Simulation summary

LiSrN (P4$_{2}$/mmc); DFT (PBE); bulk modulus 55 GPa
CuAlCr$_{4}$S$_{8}$ (F$\bar{4}$3m), at 4 GPa; DFT (PBE); D(E) averaged from about 0.4 eV below to about 0.4 eV above E$_{F}$ 0.098 states/eV per atom; spin polarisation of the electronic states near the Fermi level 28.92 %; maximum local spin moment 2.921 Bohr magnetons; vs experiment: CuAlCr4S8 (F-43m) at ambient pressure: ordered moment 2.2 μB (for Cr, 2 K, powder neutron diffraction)